Ca2IrO3 [Immm]
functional: r2SCAN
remark: the magnetic order is undecided
maximum local magnetic moment: 0.29 μ_B
spontaneous magnetization: 0.08 T
magnitude of the spin polarisation P at the Fermi energy: 23 %
min(E_non-FM) − EFM: 0.0 meV per magnetic atom

PbSnTe2 [P4/mmm]
functional: r²SCAN+rVV10 with the gap of HSE06, with independent particles
optical constant k of the film at 248 nm: 2.03
film RI at 248 nm: 0.53

NaZn4As3 [R-3m]
functional: r²SCAN+rVV10
mean atomic volume: 20 Å³/atom
experimental value: volume = 20.61 Å³/atom (200 K, diffraction)

ThCo2Ga3 [P6/mmm], (11-21)-oriented surface
functional: r2SCAN
workfunction: 3.7 eV

YScB4 [P6/mmm]
functional: r2SCAN
bulk modulus: 180 GPa

ZnAl2Se4 [Fd-3m], (111) surface
functional: r2SCAN
valence band maximum below the vacuum level: 5.5 eV

Tb4CoAg [F-43m]
functional: r2SCAN
remark: 4f moments left out
net magnetic moment μ: 0.0 μ_B/atom

GeS2 [Fd-3m], (210)-oriented surface
functional: r2SCAN
surface energy per unit area: 0.1 J m-2

AgPN2 [I-42d]
functional: a thermal average over PBEsol's bands (fitted to HSE06's, with spin-orbit coupling)
conductivity effective mass of holes from the HSE06 band structure: 1.297 mₑ

Bi2Sn2S5 [Pnma]
functional: HSE06
calculated Eg: 1.2 eV

BaVTeO6 [P-31c]
functional: r²SCAN+rVV10
theoretical density: 5.17 g/cm3
energy relative to the most stable decomposition products: 59 meV per atom
cohesive energy Ec: 5.24 eV atom⁻¹

Sc5OsZn4 [R-3m]
functional: r2SCAN
ΔHf: -0.5 eV atom⁻¹